[PET-OMat-S (machine-learned potential)] Ba2Nb5O9 (space group No. 123), +2% biaxial strain in the (001) plane: volume = 14.2 Å³ per atom [measured: unstrained Ba2Nb5O9 (P4/mmm): volume 13.29 Å³/atom (diffraction)]
[PET-OMAD-S (machine-learned potential)] MgHgPt3Si (space group R3m): bulk modulus = 169 GPa
[PBEsol] Co4Rh5Zn (space group No. 123), +2% uniaxial strain along [100]: theoretical band gap = 0.00 eV
[LDA] Co2Fe9Ni (space group No. 123) (remark: without LO-TO splitting): top optical phonon = 333 cm⁻¹